Simulation summary

1. Ag6InSn (No. 123), -1% [001] uniaxial strain: GGA-PBEsol cell volume per atom 17.9 Å^3/atom
2. CdZnSe2 (No. 160): r²SCAN+D3(BJ) cell volume per atom 25.2 Å^3/atom
3. SbGaPAs (No. 25): GGA-PBEsol theoretical density 4.785 g cm⁻³, mean nearest-neighbour distance 2.469 Å, lattice parameter along the a axis 3.916 Å, b-axis length 4.084 Å, c 6.452 Å, average nearest-neighbor distance at the 4-coordinate Sb site 2.736 Å
4. 1T-TiSe2, under 1 GPa pressure: DFT-LDA cell volume per atom 19.4 Å^3/atom [measured: TiSe2 (P-3m1) at ambient pressure: volume 21.60 Å³/atom (diffraction)]
5. InGaN2 (No. 156), -0.5% [11-20] uniaxial strain: GGA-PBEsol lattice parameter along the a axis 3.354 Å, c 5.506 Å, theoretical density 6.602 g cm⁻³, mean nearest-neighbour distance 1.991 Å, shortest center-to-vertex distance in the In coordination polyhedron 2.101 Å, longest center-to-vertex distance in the In coordination polyhedron 2.170 Å
6. rock-salt LiBr, under 1 GPa pressure: GGA-PBEsol calculated direct gap E_g,dir 5.016 eV [measured: LiBr (Fm-3m) at ambient pressure: band gap 7.6 eV]
7. Ge2SbGaTe5 (No. 156), under 3 GPa pressure: rSCAN density of states N(E) averaged over approximately E_F ± 0.2 eV 0.239 states/eV per atom
8. InAlO3 (No. 9): PBE+D3 calculated direct gap E_g,dir 2.217 eV
9. NbSi3C2Ge2 (No. 156): rev-vdW-DF2 E_f 0.14 eV atom⁻¹
10. BiSbSeTe2, ultrathin sheet, uniaxial ΔL/L_0 = +3% along the in-plane direction orthogonal to a shortest lattice vector: PBE0@PBE calculated electronic band gap 1.49 eV
11. wurtzite HgTe: SevenNet-l3i5 (machine-learned potential) (remark: without LO-TO splitting) highest Γ-point phonon frequency 126 cm-1 [measured: HgTe (zinc blende, F-43m): highest zone-centre phonon 116 cm⁻¹ (film, 1.5 K, resonant Raman scattering)]
12. ZrTiSi2 (No. 26): GGA-PBEsol E_f -0.91 eV atom⁻¹